[MACE-MPA-0 (machine-learned potential)] A15 SnNb3, -1.6% uniaxial strain along [001]: average volume per atom = 18.9 Å3/atom; vs measured: unstrained SnNb3 (Pm-3n): volume 18.49 Å³/atom (diffraction)
[DFT (PBEsol)] SnSi5Ge4 in #44 (remark: doubtful: the gap is so narrow that the bands may be inverted): effective mass of electrons = 0.26 m₀
[B1WC] Al2PSb in #31, on the lattice of Ga2PSb: computed energy gap = 1.28 eV
[PET-MAD-S 1.6+D3(BJ) (machine-learned potential)] In2RaBr6 in #146: average volume per atom = 38.3 Å3/atom
[DFT (PBEsol)] Ta2O5 in #12, at 3 GPa (remark: without LO-TO splitting): highest Γ-point phonon frequency = 981 cm-1
[r2SCAN meta-GGA] low-pressure Mg3BN3, +1% biaxial strain in the (11-20) plane, other dimensions held: energy relative to the unstrained structure = 1.809 meV/atom, average of the two in-plane principal stresses (tension taken as positive) = 2.559 GPa
[r2SCAN meta-GGA] body-centered cubic Li, +2.4% uniaxial strain along [001], other dimensions held: mean NN distance = 3.036 angstrom, shortest center-to-vertex distance in the Li coordination polyhedron = 3.036 angstrom, maximum first-shell bond length around lithium = 3.036 angstrom
[DFT (PBEsol)] Fe2Ni3Cu in P4/mmm: min. optical phonon freq. at Γ (imag. as negative) = 113.5 cm-1